DFT results

## TeO2 [Fdd2], +1% biaxial strain in the (001) plane
r2SCAN results
theoretical minimum direct band gap: 4.308 eV
experimental value: unstrained TeO2 (alpha-TeO2 (paratellurite), P41212): smallest direct gap 3.79 eV (powder, diffuse reflectance spectroscopy)

## Ga7As4Sb3 [R3m], at 8 GPa
HSE06 results
theoretical minimum direct band gap: 0.616 eV

## BaYCuS3 [Cmcm], +1.12% shear strain between [001] and [010]
HISS results
theoretical minimum direct band gap: 2.817 eV
elastic strain energy: 0.098 meV/atom
shear stress τ: 0.124 GPa

## HgZnC4N4S4 [I-4]
DD-r²SCANH results
theoretical minimum direct band gap: 5.191 eV

## HgMg3S2Se2 [Pmm2]
PBEsol results
theoretical minimum direct band gap: 1.357 eV

## Ca3AsIBr2 [P4/mmm]
B1WC results
theoretical minimum direct band gap: 2.240 eV

## MgCu2GeTe4 [I-42m], +3% (001) biaxial strain
HSE06 results
theoretical minimum direct band gap: 0.837 eV
elastic strain energy: 8.440 meV/atom
average in-plane stress (σxx + σyy)/2 (tensile > 0): 1.601 GPa

## Sb2S2Se [R-3m], P = 1 GPa
rev-vdW-DF2 results
theoretical minimum direct band gap: 0.188 eV
experimental value: Sb2S2Se (alloy, Pnma): band gap 1.42 eV (film, optical transmission)

## KLi4CuO2Se [P4/mmm]
RS-DDH results
theoretical minimum direct band gap: 3.533 eV

## BaPbBO3Br [P3], +2.4% biaxial strain in the (0001) plane
HSE06 results
theoretical minimum direct band gap: 5.218 eV

## La4Sc2O9 [P3m1], using the La4Y2O9 cell parameters
HSE06 results
theoretical minimum direct band gap: 4.661 eV

## ordered Mg0.5Cd0.5S [I-42d]
r²SCAN50 results
theoretical minimum direct band gap: 5.738 eV

## gamma-Si3N4 [Fd-3m], +1.8% [001]/[110] shear strain
HISS results
theoretical minimum direct band gap: 5.355 eV
experimental value: unstrained Si3N4 (cubic spinel, Fd-3m): band gap 4.8 eV (powder, soft X-ray absorption and emission spectroscopy)

## Rb4I3BrF4 [Amm2], +1.5% axial strain along [001] at fixed cross-section
HSE06 results
theoretical minimum direct band gap: 2.752 eV

## Cd2Hg2ZnS5 [Cm]
HSE06 results
theoretical minimum direct band gap: 1.449 eV
directionally averaged hole effective mass (harmonic mean): 0.325 m₀

## MgCd2Be2Te5 [I-4m2]
mBEEF results
theoretical minimum direct band gap: 2.168 eV

## ordered Ga0.75Al0.25N [P-43m]
PBEsol results
theoretical minimum direct band gap: 2.295 eV
experimental value: Ga0.75Al0.25N (alloy, P63mc): band gap 3.95 eV (film, 106 nm, 300 K, spectroscopic ellipsometry)

## wurtzite AlN, ε_biax = -3.6% in the (10-10) plane, all other strains zero
TPSSh results
theoretical minimum direct band gap: 5.608 eV
experimental value: unstrained AlN (P63mc): band gap 6.28 eV

## TeSeO6 [R-3], +2.4% [0001] uniaxial strain
N12-SX results
theoretical minimum direct band gap: 2.486 eV

## HgMoO4 [C2/c], +1.6% [100] uniaxial strain
HSE06 results
theoretical minimum direct band gap: 3.696 eV

## KInCl3 [R3]
GW (G₀W₀@HSE06) results
theoretical minimum direct band gap: 4.918 eV

## Mg2CdZnS4 [R3m]
r2SCAN results
theoretical minimum direct band gap: 2.492 eV

## Na2SiSeO6 [R3], +1.5% (11-20) biaxial strain
HSE06 results
theoretical minimum direct band gap: 5.123 eV
elastic strain energy: 2.829 meV/atom
average in-plane stress (σxx + σyy)/2 (tensile > 0): 3.132 GPa

## RbCdLaF6 [P312]
HSE06 results
theoretical minimum direct band gap: 7.152 eV

## Ga4AlBN6 [R3], +2% uniaxial strain along [0001]
DD-r²SCANH results
theoretical minimum direct band gap: 4.438 eV

## KRhSe2 [R3m]
HISS+SOC results
theoretical minimum direct band gap: 2.394 eV

## HfTi2SiO8 [Cmm2]
HSE06 results
theoretical minimum direct band gap: 3.410 eV

## ordered In0.2Ga0.8Sb [R3m], P = 1.5 GPa
HSE12s results
theoretical minimum direct band gap: 0.667 eV

## beta-BaHfP2O8, +1.5% (0001) biaxial strain
PBEsol results
theoretical minimum direct band gap: 4.376 eV

## α-As2Te3 [C2/m], +1% (001) biaxial strain
HSE06+D3 results
theoretical minimum direct band gap: 0.821 eV
elastic strain energy: 0.970 meV/atom
average in-plane stress (σxx + σyy)/2 (tensile > 0): 0.554 GPa
experimental value: unstrained As2Te3 (monoclinic, C2/m): band gap 1.0 eV (0 K)

## As4S3O [P1], ε_biax = +3% in the (001) plane, all other strains zero
HSE06+D3(BJ) results
theoretical minimum direct band gap: 1.004 eV
elastic strain energy: 11.47 meV/atom
average in-plane stress (σxx + σyy)/2 (tensile > 0): 2.741 GPa

## Ge [P43212], -1.5% (001) biaxial strain
LAK results
theoretical minimum direct band gap: 0.803 eV